| Formula | Symmetry | System | observed | Method | Remark | Result |
|---|---|---|---|---|---|---|
| baddeleyite (ZrO2) | - | C-on-O substitution neighboring a Hf-on-Zr substitution | - | hybrid DFT (HSE06) | - | binding energy Eb for C_O³⁺ + Hf_Zr⁰ ⇌ (C_O-Hf_Zr)³⁺ (positive if bound) -0.03 eV; binding energy Eb for C_O⁺ + Hf_Zr⁰ ⇌ (C_O-Hf_Zr)⁺ (positive if bound) 0.01 eV; binding energy Eb for C_O²⁻ + Hf_Zr⁰ ⇌ (C_O-Hf_Zr)²⁻ (positive if bound) -0.04 eV |
| In1 S1 | R3m, rhombohedral | self-trapped hole polaron | - | r2SCAN+rVV10 | no self-trapped carrier was found | EST 0.00 eV |
| Br2 La1 O2 Pu1 | P4mm, tetragonal | - | - | r2SCAN+rVV10 | - | ΔHf -3.12 eV atom⁻¹ |
| Cr3Co | Pm-3n | (111) surface, ending in Co over 3 Cr and, on the other side, ending in 3 Cr over Co | - | DFT (r2SCAN) | - | average surface energy 2.53 J/m²; mean tensile surface stress averaged over in-plane directions -0.5 N/m |
| (100)-oriented Cu2 Sn2 Y1 surface | P4/nmm, tetragonal | Cu2 Sn2 Y1 termination above Cu2 Sn2 Y1 | - | DFT (r2SCAN) | - | work function 4.25 eV |
| Ge4 Se3 Te1 | R3m, rhombohedral | F-on-Te substitution, in the growth that favours it most | - | r2SCAN+rVV10 with HSE06 band edges | further charges may be stable | defect formation energy ΔHD,q (q = +1, EF = EV) 0.98 eV; defect formation energy ΔHD,q (q = -1, EF = EV) 1.66 eV |
| hexagonal Sb2Te | P-3m1 | dilute Zr solute | - | r2SCAN+rVV10 | it replaces Sb | dissolution enthalpy under solute-saturated conditions 0.99 eV; volume change of the host lattice -1.8 Å³ per solute atom |
| (10-10)-oriented C3 Ga1 Nb4 surface | P63/mmc, hexagonal | Ga (out of Nb2GaC2) termination above 2 Nb (out of Nb4C2), 2 C (out of Nb2GaC2), Nb2Ga (out of Nb2GaC2), Nb2C2 (out of Nb4C2), Nb2C2 (out of Nb2GaC2) and Nb2GaC2 | - | DFT (r2SCAN) | - | E_surf 2.21 J/m² |
| Al1 Ba1 Nb1 O5 | C2/c, monoclinic | Al vacancy | - | hybrid DFT (HSE06) | - | triple donor level (2+/3+) above Ev 1.40 eV; triple donor level (2+/3+) below Ec 3.08 eV |
| (100)-oriented Ir1 P2 surface | P21/c, monoclinic | P termination above Ir, from the bulk band edges | - | DFT (r2SCAN) | - | E_vac − E_VBM 5.42 eV |
| Rb2 S1 Sb2 Se3 | P1, triclinic | F-on-Se substitution, site 1a at 0.8 0.63 0.46, in the growth that favours it most | - | r2SCAN+rVV10 with HSE06 band edges | - | defect formation energy ΔHD,q (q = +1, EF = EV) -0.39 eV; defect formation energy ΔHD,q (q = -1, EF = EV) 2.37 eV |
| β-Ga2Se3 | Cc | interstitial H, in the growth that favours it most | - | r2SCAN with HSE06 band edges | - | defect formation energy ΔHD,q (q = +1, EF = EV) 0.17 eV; defect formation energy ΔHD,q (q = -1, EF = EV) 3.18 eV |
| (10-1)-oriented RbVF4·2H2O surface | C2/c, monoclinic | H termination above FHO | - | r2SCAN+U | - | local magnetic moment of the topmost V atoms 1.49 Bohr magnetons |
| Al1 O4 Ta1 | I41md, tetragonal | Fe-on-Ta substitution, in the growth that favours it most | - | r2SCAN with HSE06 band edges | - | defect formation energy ΔHD,q (q = +1, EF = EV) 2.11 eV; defect formation energy ΔHD,q (q = 0, EF = EV) 2.03 eV; defect formation energy ΔHD,q (q = -1, EF = EV) 3.42 eV; defect formation energy ΔHD,q (q = -2, EF = EV) 5.20 eV; defect formation energy ΔHD,q (q = -3, EF = EV) 9.30 eV |
| Bi1 Ga1 O6 Te1 | P312, trigonal | Te antisite on the Ga site, in the growth that favours it most | - | r2SCAN with HSE06 band edges | further charges may be stable | defect formation energy ΔHD,q (q = +3, EF = EV) -3.38 eV; defect formation energy ΔHD,q (q = +2, EF = EV) -1.15 eV; defect formation energy ΔHD,q (q = +1, EF = EV) 0.01 eV |
| Bi1 O6 Sb1 Sn1 | P-31c, trigonal | Mn-on-Sn substitution | - | hybrid DFT (HSE06) | - | acceptor level (-/0) above Ev 1.51 eV; acceptor level (-/0) below Ec 1.93 eV; double acceptor level (2-/-) above Ev 2.31 eV; double acceptor level (2-/-) below Ec 1.14 eV |
| (100)-oriented Sn1 Sr2 surface | Pnma, orthorhombic | Sr termination above Sr, from the bulk band edges | - | DFT (r2SCAN) | - | CBM depth below vacuum 1.75 eV |
| Bi1 Cs5 Mo4 O16 | C2/c, monoclinic | Bi antisite on the Cs site, site 4e at 0 0.06 0.25 | - | r2SCAN with HSE06 band edges | further charges may be stable | number of unpaired electrons in the +4 charge state 0.00; number of unpaired electrons in the +2 charge state 0.00; number of unpaired electrons in the +1 charge state 1; number of unpaired electrons in the 0 charge state 0.00 |
| Ge2SiO6 | C2/c | Ge on Si's site, in the growth that favours it most | - | r2SCAN with HSE06 band edges | - | defect formation energy ΔHD,q (q = 0, EF = EV) 0.26 eV |
| Se4 Tl3 V1 | I-43m, cubic | Tl antisite on the Se site, in the growth that favours it most | - | r2SCAN+rVV10 with HSE06 band edges | - | defect formation energy ΔHD,q (q = +3, EF = EV) -0.65 eV; defect formation energy ΔHD,q (q = +2, EF = EV) -0.75 eV; defect formation energy ΔHD,q (q = +1, EF = EV) 0.33 eV; defect formation energy ΔHD,q (q = 0, EF = EV) 2.38 eV |
| ilmenite-type MgSnO3 | R-3 | (10-14) surface, ending in half a plane of O over 2 O and MgSn, from the bulk band edges | - | DFT (r2SCAN) | - | CBM depth below vacuum 4.41 eV |
| (101)-oriented Rh2O3(II)-type Fe2O3 surface | - | O termination above Fe, from the bulk band edges | Fe2O3 (hematite (alpha, corundum type), R-3c): ionisation energy = 6.6 eV (film, photoelectron spectroscopy) | r2SCAN+U | - | E_vac − E_VBM 6.49 eV |
| (10-10)-oriented In1 Mg3 surface | P63/mmc, hexagonal | MgIn termination above 2 Mg | - | DFT (r2SCAN) | - | E_surf 0.61 J/m² |
| B1 Ba1 F1 O3 Zn1 | P-6, hexagonal | O antisite on the F site, in the growth that favours it most | - | r2SCAN with HSE06 band edges | - | defect formation energy ΔHD,q (q = +1, EF = EV) 0.19 eV; defect formation energy ΔHD,q (q = 0, EF = EV) 1.04 eV; defect formation energy ΔHD,q (q = -1, EF = EV) 2.94 eV |
| Pd3 Se8 Ta2 | Pbam, orthorhombic | Pd vacancy, site 2a at 0 0 0, in the growth that favours it most | - | r2SCAN with HSE06 band edges | - | formation energy ΔEf with the Fermi level at the center of the bandgap 1.23 eV |
| (021)-oriented As3 Eu1 Ni5 surface | Cmcm, orthorhombic | half a layer of Ni termination above Eu | - | DFT (r2SCAN) | - | direction-averaged surface stress (tensile positive) 0.8 N/m |
| LaTaO4 | Cmc21 | (100) surface, ending in LaTaO4 over LaTaO4 | - | DFT (r2SCAN) | - | outward displacement of the outermost La atoms relative to the slab centre -0.16 Å; outward displacement of the outermost Ta atoms relative to the slab centre -0.12 Å |
| Ag1 P2 Sc1 Se6 | P-31c, trigonal | Sb-on-Se substitution | - | hybrid DFT (HSE06) | - | triple donor level (2+/3+) above Ev 0.25 eV; triple donor level (2+/3+) below Ec 2.13 eV; double donor level (+/2+) above Ev 0.41 eV; double donor level (+/2+) below Ec 1.97 eV; donor level (0/+) above Ev 0.47 eV; donor level (0/+) below Ec 1.92 eV |
| polar orthorhombic HfO2 | Pca21, orthorhombic | Mg-on-Hf substitution neighboring an O vacancy | - | hybrid DFT (HSE06) | - | metastable donor level (0/+) above Ev 0.72 eV; metastable donor level (0/+) below Ec 5.37 eV; metastable triple acceptor level (3-/2-) above Ev 5.93 eV; metastable triple acceptor level (3-/2-) below Ec 0.15 eV; metastable transition level (4-/3-) above Ev 5.44 eV; metastable transition level (4-/3-) below Ec 0.64 eV |
| (110)-oriented Al18 Cr2 Mg3 surface | Fd-3m, cubic | 5 Al termination above 2 Al | - | DFT (r2SCAN) | - | work function 4.21 eV |
| S1 Zn1 | F-43m, cubic | migration of the He interstitial, zinc-blende, net charge 0 | - | hybrid DFT (HSE06) | - | migration barrier in all three dimensions 0.68 eV |
| I12 Rh1 Tb7 | R-3, rhombohedral | I vacancy, site 18f at 0.02 0.59 0.16 | - | DD-RSH-CAM | 4f levels left out | donor level (0/+) above Ev 0.23 eV; donor level (0/+) below Ec 0.22 eV |